Simulation summary

tetragonal Zr₄AgAl₃ in I4/mmm by HISS => volume per atom 19 Å³/atom
tetragonal FeBe₃ in P4/mmm by r2SCAN-L (remark: not the ground state; doubtful: it relaxed to a cell whose proportions differ from the given one's by over 8%) => volume per atom 8 Å³/atom
tetragonal NaGaGeO₄ in I4̄ by r2SCAN meta-GGA => volume per atom 14 Å³/atom
tetragonal AuAl in P4/nmm by optB88-vdW => volume per atom 17 Å³/atom
hexagonal Al₂O₃ in P6₃/mmc, at 8 GPa by r2SCAN meta-GGA => volume per atom 9 Å³/atom [lab value: Al2O3 (R-3c) at ambient pressure: volume 8.47 Å³/atom (300 K, diffraction)]
orthorhombic BaZrAu₂Ga₂ in Amm2 by HSE06 hybrid DFT => volume per atom 23 Å³/atom
LiTiRuBi in F-43m by DFT-LDA => volume per atom 15 Å³/atom
RhF3 in R-3c by DFT (PBEsol) => volume per atom 12 Å³/atom [lab value: volume 11.64 Å³/atom (diffraction)]
rhombohedral SnTe in R3̄m, -0.75% biaxial strain in the (0001) plane by optPBE-vdW => volume per atom 36 Å³/atom [lab value: unstrained SnTe (Fm-3m): volume 31.45 Å³/atom (diffraction)]
tetragonal In₄LaCd in P4/mmm by r2SCAN meta-GGA => volume per atom 27 Å³/atom
Ti2V2GeSi in P4mm by HSE06 hybrid DFT => volume per atom 14 Å³/atom
trigonal Al₃PAs₂ in P3m1, -1% uniaxial strain along [1-100] by GFN1-xTB (tight binding) => volume per atom 21 Å³/atom